Calculated properties

Formula & Symmetry & System & Method & Remark & net magnetization [μB per atom] & measured \\
\hline
L10 MnGa & P4/mmm & (110) surface, 9.4 Å film & PBE & - & 1.33 & - \\
Fe4Co6Mn5Ni & Fmmm & - & PBE & doubtful & 0.17 & - \\
HfVO4 & P-42_1m & - & PBEsol & - & 0.17 & - \\
bcc Fe(001) & Im-3m & 4.3 Å slab & LDA & - & 2.83 & - \\
NiFe & Pmmn & - & PBEsol & - & 1.56 & Fe0.5Ni0.5 (alloy, Fm-3m): saturation moment per atom = 1.65 μB (magnetisation) \\
Sr2ZrRuO6 & P4/mmm & - & PBEsol & doubtful & 0.11 & - \\
MoCoSi(110) & F-43m & 9.8 Å slab & PBE & - & 0.00 & - \\
Mn3GaN & Pm-3m & - & PBE & - & 0.56 & - \\
Ni(111) & - & 6.0 Å slab & WC & doubtful & 0.71 & - \\
EuCd2As2 & P-3m1 & - & PBEsol & - & 1.40 & saturation moment per atom = 1.42 μB (trigonal layered, in a saturating field, 2 K, SQUID magnetisation) \\
TiCrN2 & P4/mmm & - & PBE & - & 0.63 & - \\
CoNiAg2Cu4 & P4/nmm & - & r2SCAN & - & 0.25 & - \\
Co & - & (0001) thin film, approximately 12 Å thick, with Ru on the outermost Co sites & PW91 & - & 0.88 & - \\
NaLiMnTa3O8 & R3m & - & PBE & - & 0.15 & - \\
Ag2Co2AlGaO6 & Pmm2 & - & PBE & not the ground state & 0.51 & - \\
MnNiTe2 & P-3m1 & - & PBEsol & - & 0.81 & - \\